Computed values

tetragonal NaAgCl2 in P4/mmm, No. 123
functional: MACE-MPA-0+D3(BJ) (machine-learned potential)
formation energy: -1.31 eV/atom

HfSn3S8 in Cmmm, at 1.5 GPa
functional: HSE06
calculated band gap Eg: 0.00 eV

K2AuP in Cmcm
functional: PET-OMAD-S (machine-learned potential)
average volume per atom: 27.2 A^3/atom
experimental value: volume 27.90 Å³/atom (diffraction)

rhombohedral InAg7O4 in R-3m, No. 166
functional: r²SCAN
remark: doubtful
formation energy: -0.24 eV/atom